Computed values

Co3Si (Cmcm) by r2SCAN meta-GGA -> largest atom-resolved magnetic moment 1.93 Bohr magnetons, magnetic polarization J 0.95 T, abs(P(E_F)) 3 %, FM stabilisation energy against the most favourable competing order 47 meV per magnetic atom
Ru3Ge4As3 (Im-3m), He_i by r2SCAN meta-GGA (remark: in a cell of 20 atoms) -> binding energy of a single interstitial He atom -1.25 eV, lattice volume expansion due to a single helium interstitial 2.5 Å3
Zr5O4 (I4/m) by r2SCAN meta-GGA -> shear modulus G 75 GPa, Young's modulus E 199 GPa
HfCo4B4 (I41/acd) by r2SCAN meta-GGA -> E_f -0.42 eV per atom
ZrSiO (P4/nmm) by r2SCAN meta-GGA -> B_0 184 GPa
Mg3Co2 (P4132) by r2SCAN meta-GGA -> ρ 4.07 g cm⁻³, cohesive energy 2.82 eV per atom, electronic DOS g(E_F) 0.477 per eV per atom
Li16Zn8Al16Se37S2(0 1 1) surface (P1) by r²SCAN+rVV10 (remark: may be polar) -> surface energy γ 0.72 J/m^2
Sn5O6 (C2/c) by r2SCAN meta-GGA -> shear modulus G 23 GPa, Young's modulus E 55 GPa
NiAl2S4 (P-3m1) by r²SCAN+rVV10 -> net magnetic moment μ 0.00 Bohr magnetons per atom
Pd5Tl3 (P-3m1), (21-30) surface by r2SCAN meta-GGA (remark: perhaps lowered by a distortion) -> surface energy γ 0.82 J/m^2
CaH2 (Fm-3m) by r2SCAN meta-GGA -> net magnetic moment μ 0.00 Bohr magnetons per atom
AlB2-type ScB2 by r2SCAN meta-GGA -> cell volume per atom 10.1 A^3/atom [lab value: volume = 10.08 Å³/atom (diffraction)]